DFT results

formula & space group & case & method & remark & result & measured \\
\hline
MgZn4S3Te2 & R3m, no. 160 & - & DFT (PBEsol) & - & atomic volume 23 Å^3/atom & - \\
Ni3Ga2Al & P4/mmm, no. 123 & - & DFT (PBEsol) & - & atomic volume 12 Å^3/atom & - \\
Al3GaO4 & P1, no. 1 & +2.4% uniaxial strain along [001] & DFT (PBEsol) & - & atomic volume 15 Å^3/atom & - \\
HgMnPd & P4/nmm, no. 129 & - & SevenNet-l3i5 (machine-learned potential) & not the ground state; doubtful: it relaxed to a cell whose proportions differ from the given one's by over 8% & atomic volume 16 Å^3/atom & - \\
CaNiCuSi2 & I-4m2, no. 119 & - & DFT (PBEsol) & - & bulk elastic modulus 111 GPa & - \\
MoZnAl2 & I4/mmm, no. 139 & - & DFT (PBEsol) & - & lowest optical phonon frequency at Γ (imaginary shown as negative) 131.1 cm^-1 & - \\
CoPdAg2In & P3m1, no. 156 & +2.4% biaxial strain in the (0001) plane & MACE-MPA-0 (machine-learned potential) & without LO-TO splitting & maximum zone-center phonon frequency (no LO-TO splitting) 171 cm^-1 & - \\
MgScCu2 & P6_3/mmc, no. 194 & - & AM05+SOC & doubtful: it includes the strain energy of another functional's geometry & formation energy from the elements -0.2 eV atom⁻¹ & - \\
BaFBr & P-6m2, no. 187 & on the lattice of BaFI & HSE06 hybrid DFT & - & calculated energy band gap 5.5 eV & unstrained BaFBr (P4/nmm): optical gap 7.6 eV (excitation spectrum threshold) \\
Sc2ZrMg & Pmmm & - & DFT-LDA & - & atomic volume 22 Å^3/atom & - \\
Ir2Al2Ge & P-3m1, no. 164 & - & HISS & without LO-TO splitting & maximum zone-center phonon frequency (no LO-TO splitting) 372 cm^-1 & - \\
GePb5C2 & P3m1, no. 156 & - & AM05 & - & mean density of states in a window of roughly ±0.2 eV centred on E_F 0.318 states/eV per atom & - \\
Rh2PdSb & I4/mmm, no. 139 & - & DFT-LDA & - & atomic volume 15 Å^3/atom & - \\
Au4Al3 & Immm, no. 71 & on the lattice of Pd4Al3 & PET-OMat-S (machine-learned potential) & - & lowest optical phonon frequency at Γ (imaginary shown as negative) 47.26 cm^-1 & - \\
Li2AgCl3 & Immm & - & r2SCAN meta-GGA & - & directional harmonic mean hole mass ⟨1/m_h*⟩⁻¹ 1.414 m₀ & - \\
YSc4GaN6 & P-3m1, no. 164 & - & DFT-LDA & - & lowest optical phonon frequency at Γ (imaginary shown as negative) 93.22 cm^-1 & - \\
BeCd3Se2Te2 & Pmm2, no. 25 & - & DFT (PBEsol) & - & effective mass of electrons 0.09 m₀ & - \\
Ni5ZnAl2 & Cmmm, no. 65 & - & DFT (PBEsol) & - & bulk elastic modulus 188 GPa & - \\
CaGeCl4 & C2/m, no. 12 & - & rVV10 & - & formation energy from the elements -1.8 eV atom⁻¹ & - \\
GeBi2S2Te2 & R3m, no. 160 & - & rVV10 & - & modulus of rigidity (Hill average) 21.10 GPa; E_Hill 53.00 GPa; elastic stiffness constant C11 81.21 GPa; elastic stiffness constant C12 24.66 GPa; elastic stiffness constant C13 23.90 GPa; elastic stiffness constant C33 39.17 GPa & - \\
chalcopyrite BeGeN2 & - & - & DFT (PBEsol) & without LO-TO splitting & maximum zone-center phonon frequency (no LO-TO splitting) 761 cm^-1 & - \\
NaLiAg2Sr2S4 & Cm, no. 8 & - & PET-OMat-S (machine-learned potential) & - & formation energy from the elements -1.2 eV atom⁻¹ & - \\
MgAu2Sn & Pm, no. 6 & - & HSE12 & - & mean density of states in a window of roughly ±0.2 eV centred on E_F 0.268 states/eV per atom; Fermi velocity averaged over the Fermi surface 10.30 10⁵ m/s & - \\
Cr2Rh & Fd-3m, no. 227 & - & DFT (PBEsol) & - & bulk elastic modulus 277 GPa & - \\
hexagonal boron nitride & - & -1.5% uniaxial strain along [1-100] & RS-DDH & - & calculated smallest valence-to-conduction band gap at the same k-point 6.837 eV & BN (hexagonal (layered), P63/mmc): smallest direct gap 6.42 eV (film, 300 K, photocurrent excitation spectroscopy) \\
Y2ZnGeN4 & I-4 & - & r2SCAN+D3(BJ)-ATM & - & atomic volume 14 Å^3/atom & - \\
Rb2NbSeBr4Cl & I4mm, no. 107 & - & r2SCAN meta-GGA & - & formation energy from the elements -1.6 eV atom⁻¹ & - \\
WVRh6 & P-6m2 & - & DFT (PBEsol) & without LO-TO splitting & maximum zone-center phonon frequency (no LO-TO splitting) 264 cm^-1 & - \\
Ta4CN3 & Pmm2, no. 25 & - & DFT (PBEsol) & - & formation energy from the elements -1.1 eV atom⁻¹ & - \\
cinnabar CdTe & P3121 & - & r2SCANh & - & calculated energy band gap 1.2 eV & CdTe (F-43m): band gap 1.4 eV (p-type electrode) \\
Sc4As3Se & Cmmm, no. 65 & - & r2SCAN+SOC & - & mean density of states in a window of roughly ±0.2 eV centred on E_F 0.242 states/eV per atom & - \\
NiAs-type RhBi & - & - & DFT (PBEsol) & - & Debye temperature from elastic constants 238.3 K & - \\